When VNb2CN2 in I4/mmm is calculated with MACE-MPA-0 (machine-learned potential) (remark: without LO-TO splitting), the highest phonon wavenumber at q = 0 (without LO–TO splitting) is 751 cm^-1.
In the lab, TeO2 (P41212) shows a highest zone-centre phonon of 786 cm⁻¹ (at 85 K, by Raman scattering, on a single crystal). We ran HSE06+D3 on TeO2 (tellurium dioxide) in Pmc21 (remark: without LO-TO splitting) and found that its highest phonon wavenumber at q = 0 (without LO–TO splitting) is 828 cm^-1.